Computed values

niobium(IV) selenide, atomically thin sheet; WC (remark: doubtful); near-Fermi-level density of states (DOS, window half-width ≈ 0.4 eV) 0.703 states/eV per atom
AuCoAs2 (space group P-3m1, #164), (11-20) face, 7.7 Å thick film; PBE; average nearest-neighbour interatomic distance 2.402 angstrom; z_max − z_min of the slab's atomic positions 5.902 angstrom; shortest interatomic distance 2.293 angstrom
SnSi2Ge3 (space group Imm2, #44), (010) face, 6.1 Å film with H-terminated surfaces; PBE; ionization potential (IP) 4.3 eV
Cd3SSe2 (space group Cm), neutral Cd vacancy (site 5 of 6), 24-atom cell, from the pure elements; LDA (remark: doubtful: it includes the strain energy of another functional's geometry); ΔEf 3.4 eV
ScInSi2O7 (space group C2, #5), neutral vacant Si site, 33 atoms/cell; PBEsol; total spin moment ms of the cell 4 μ_B; maximum atom-resolved spin moment 0.730 μ_B
Ge2N2O (space group Cmc21, #36), (010) face, 8.8 Å thick film; SevenNet-0 (machine-learned potential); E_surf 1.5 J/m2
HfTiN2 (space group P3m1), Zr substituting for Hf (site 2 of 3), 1 in 12; rSCAN; near-Fermi-level density of states (DOS, window half-width ≈ 0.4 eV) 0.357 states/eV per atom
YNbPd (space group I4mm); PET-OMat-S (machine-learned potential); bulk modulus K 95 GPa
GeC5 (space group P3m1, #156), (11-20) face, 6.9 Å thick film; LDA; workfunction 5.0 eV
In2AlP2Sb (space group P3m1), Te substituting for P (next to 1 Al and 3 In), 1 in 8; PBEsol; ΔE_sub 0.8 eV
NbVN2 (space group P-6m2, #187), (11-20) face, 8.6 Å thick film; PET-MAD-S 1.6 (machine-learned potential); E_surf 3.2 J/m2
TaWMo (space group I4mm, #107); PBEsol; lattice parameter a 3.177 angstrom; c 9.581 angstrom; mass per unit volume 15.82 g/cm³; average nearest-neighbour interatomic distance 2.734 angstrom; shortest interatomic distance 2.716 angstrom
CdI2-type hafnium(IV) selenide, atomically thin sheet, 3 monolayers; PBE+D3(BJ); EA 5.1 eV
ordered Sn0.25Ge0.25Si0.5O2 (space group Immm, #71), Sb replacing Sn, 1/4 substitution; PBEsol; ΔE_sub 2.4 eV
RuVO4 (space group P21/c), (010) surface, 7.2 Å film; r2SCAN; near-Fermi-level density of states (DOS, window half-width ≈ 0.2 eV) 0.642 states/eV per atom
Al2GaP2As (space group P3m1), (11-20) surface, 5.9 Å film; optB88-vdW; EA 5.1 eV
rock-salt hafnium(III) nitride (space group Fm-3m, #225); PBEsol; cell volume per atom 11 Å^3/atom; vs experiment: volume 11.53 Å³/atom (diffraction)
Zr4CrN5 (space group Immm, #71), (010) face, 9.0 Å thick film; HSE06; net spin moment 0.3 μB/atom
ordered Hf0.5Zr0.5H2 (space group C2/m, #12), (010) face, 5.3 Å thick film; PBE; workfunction 2.7 eV
TiMo2IrO8 (space group P2/m, #10); PBE (remark: doubtful); net spin moment 0.2 μB/atom
HfMoN2 (space group P-6m2), (11-20) surface, 7.3 Å film; PBEsol; near-Fermi-level density of states (DOS, window half-width ≈ 0.2 eV) 0.336 states/eV per atom
CoPdNi (space group P3m1), (11-20) surface, 3.9 Å film; vdW-DF2; workfunction 4.6 eV
germanium(IV) oxide, (001)-oriented slab, thickness ≈ 9 Å, Se substituted for the outermost O; PBE; ionization potential (IP) 6.3 eV
ordered Sn0.5Ge0.5S0.5Se0.5 (space group Pmc21, #26); LDA (remark: without LO-TO splitting); highest-frequency Γ mode without LO–TO splitting 270 cm-1
alpha-Ga4GeO8; PBEsol+D3(BJ); computed largest energy gap near the Fermi level 1.974 eV; computed energy of the lowest unoccupied state relative to the highest occupied state 1.974 eV
epsilon-Ag3Sn, (100) face, 9.6 Å thick film; PBE; near-Fermi-level density of states (DOS, window half-width ≈ 0.2 eV) 0.271 states/eV per atom
4H-stannic selenide, neutral H at an interstitial site, (0001) biaxial strain ε = -3%, 24-atom cell, Se-rich limit; LDA; ΔEf 0.3 eV
ordered Cd0.4Zn0.6S (space group R3m, #160), (11-20) face, 3.9 Å thick film; PBEsol; EA 3.6 eV
ordered Hg0.5Zn0.5S0.5Se0.5 (space group P3m1, #156), (11-20) face, 10.1 Å thick film; rSCAN (remark: doubtful: it includes the strain energy of another functional's geometry); E_surf 0.2 J/m2
ε-FeSi-type nickel monosilicide, Ga replacing Si, 1/16 substitution; PBE; lattice parameter a 4.526 angstrom; average distance from the dopant site to its 7 nearest neighbors 2.496 angstrom; per-atom volume change ΔV/V0 0.484 %
AgNO2 (space group Imm2), sheet, 2 layers; r2SCAN+D4; ionization potential (IP) 6.6 eV
alpha-caesium lead triiodide (space group Pm-3m, #221); MACE-MPA-0 (machine-learned potential); cell volume per atom 53 Å^3/atom; vs experiment: CsPbI3 (Pnma): volume 44.39 Å³/atom (293 K, diffraction)